formula, symmetry, method, result, experiment
Mo3Se4S2, P3m1, r²SCAN and r²SCAN+rVV10, refractive indices for light polarised (across c) 3.897; refractive indices for light polarised (along c) 2.366, -
TaCu2AgS4, "P-42m, no. 111", DFT-r2SCAN, refractive indices for light polarised (across c) 2.342; refractive indices for light polarised (along c) 2.225, -
Bi2AgSbS6, "R3, no. 146", r²SCAN and r²SCAN+rVV10, refractive indices for light polarised (across c) 3.367; refractive indices for light polarised (along c) 3.182, -
BaBiO5N, "Cm, no. 8", DFT-r2SCAN, refractive indices for light polarised (at θ = 1° from z and φ = 180° from x) 1.797; refractive indices for light polarised (along b) 1.812; refractive indices for light polarised (along a) 1.907, -
AlAg2AsS4, "P1, no. 1", DFT-r2SCAN, refractive indices for light polarised (at θ = 80° from z and φ = 174° from x) 2.494; refractive indices for light polarised (at θ = 82° from z and φ = 83° from x) 2.599; refractive indices for light polarised (at θ = 12° from z and φ = −45° from x) 2.641, -
CdZnSe2, Pmn21, DFT-r2SCAN, refractive indices for light polarised (along a) 2.510; refractive indices for light polarised (along b) 2.539; refractive indices for light polarised (along c) 2.528, -
WCu2Te4, "I-42m, no. 121", DFT-r2SCAN, refractive indices for light polarised (across c) 3.331; refractive indices for light polarised (along c) 3.077, -
ScBi2YO6, "R3, no. 146", DFT-r2SCAN, refractive indices for light polarised (across c) 2.291; refractive indices for light polarised (along c) 2.238, -
MoO3, "P63, no. 173", DFT-r2SCAN, refractive indices for light polarised (across c) 2.409; refractive indices for light polarised (along c) 2.304, MoO3 (Pnma): refractive index = 2.3
GaS, "R3m, no. 160", r²SCAN and r²SCAN+rVV10, refractive indices for light polarised (across c) 2.531; refractive indices for light polarised (along c) 2.214, "GaS (P63/mmc): refractive index = 2.715 (at 633 nm); GaS (beta, hexagonal layered, P63/mmc): refractive index = 2.79 (single crystal, at 570 nm, in the basal plane, 300 K, optical transmission and reflection)"
ZnMg2O3, "Cmc21, no. 36", DFT-r2SCAN, refractive indices for light polarised (along a) 1.771; refractive indices for light polarised (along b) 1.774; refractive indices for light polarised (along c) 1.797, -
NbBiCa2O6, "Cmc21, no. 36", DFT-r2SCAN, refractive indices for light polarised (along a) 1.895; refractive indices for light polarised (along b) 1.907; refractive indices for light polarised (along c) 2.041, -